First-principles data

We ran optPBE-vdW on Ga3PAsSb in Cm and found that its atomic volume is 25.0 Å³/atom.
We ran PBEsol on Ga₂S₂Te in I4₁md and found that its atomic volume is 25.1 Å³/atom.
We ran PBEsol on AlNi₄Lu in F-43m and found that its atomic volume is 12.9 Å³/atom.
We ran HISS on ordered CaAuAs₀.₅P₀.₅ in Cm and found that its atomic volume is 21.9 Å³/atom.
We ran r2SCAN on MoAl2 in P2/m and found that its atomic volume is 15.3 Å³/atom.
We ran WC on cubic antiperovskite Na₃TeH and found that its atomic volume is 21.1 Å³/atom.
When VZrTaO6 in P42nm is calculated with PBEsol, the atomic volume is 11.5 Å³/atom.
When Sb₂Se₂Te in C2/m is calculated with rVV10, the atomic volume is 30.1 Å³/atom. When Sb2Se2Te (R3m) is measured, the volume is 28.79 Å³/atom (diffraction).
When Nb in Fddd (under 9 GPa) is calculated with PET-MAD-S 1.6 (machine-learned potential), the atomic volume is 17.3 Å³/atom. In experiments on Nb (Im-3m) at ambient pressure, the volume is 18.07 Å³/atom (diffraction).
We ran PBEsol on ordered Zn₀.₇₅Cd₀.₂₅Se in Amm2 and found that its atomic volume is 25.0 Å³/atom.
When Co3Ni in Pm-3m (at 1.5 GPa) is calculated with MEAM (force field), the atomic volume is 10.9 Å³/atom.
We ran WC on AlAgPtW in F-43m and found that its atomic volume is 15.3 Å³/atom.